{"compound": "GaSnO3 (gallium tin oxide)", "space_group": "P-31m", "method": "HSE", "theoretical E_g [eV]": 2.87}
{"compound": "Er2Sn2O7 (erbium tin oxide)", "space_group": "Fd-3m", "method": "HSE", "remark": "4f levels left out", "theoretical E_g [eV]": 4.52}
{"compound": "orthorhombic Mn3V2O8", "method": "r2SCAN+U+rVV10", "theoretical E_g [eV]": 1.94}
{"compound": "CuCdAlTe3 (copper cadmium aluminum telluride)", "space_group": "C222_1", "method": "HSE", "theoretical E_g [eV]": 1.89}
{"compound": "Ge4Te3Se", "space_group": "P2/c", "method": "HSE", "theoretical E_g [eV]": 0.59}
{"compound": "K2Na2Gd4Nb2O13", "space_group": "C2/c", "method": "r²SCAN", "theoretical E_g [eV]": 4.28}
{"compound": "CoP (cobalt phosphide)", "space_group": "Pnma", "method": "r2SCAN+rVV10", "theoretical E_g [eV]": 0.00}
{"compound": "2H-MoTe2", "space_group": "P63/mmc", "system": "no spin", "measured": "MoTe2 (2H hexagonal, P63/mmc): band gap 0.83 eV", "method": "r2SCAN+rVV10", "theoretical E_g [eV]": 0.87}
{"compound": "Sc24Ti8N33 (scandium titanium nitride)", "space_group": "Fmm2", "system": "no spin", "method": "r²SCAN", "theoretical E_g [eV]": 0.00}
{"compound": "Mg15ZnSn16As16P16", "space_group": "C2", "method": "HSEsol", "theoretical E_g [eV]": 1.69}
{"compound": "MgSc2O4", "space_group": "Fd-3m", "method": "HSE", "theoretical E_g [eV]": 5.73}
{"compound": "AgMg2GaS4 (silver magnesium gallium sulfide)", "space_group": "Pmn2_1", "method": "G0W0 with spin-orbit coupling", "theoretical E_g [eV]": 3.93}
{"compound": "Pb7CuTi8O24 (lead copper titanium oxide)", "space_group": "P4mm", "method": "r²SCAN", "theoretical E_g [eV]": 1.55}
{"compound": "CsOsRe2Se4Cl3", "space_group": "Cc", "method": "r2SCAN+rVV10", "theoretical E_g [eV]": 2.12}
{"compound": "CuPt-ordered GaAlAs2", "space_group": "R3m", "method": "DD-RSH-CAM with spin-orbit coupling", "theoretical E_g [eV]": 1.82}
{"compound": "half-Heusler ScAuSn", "method": "HSE", "theoretical E_g [eV]": 0.32}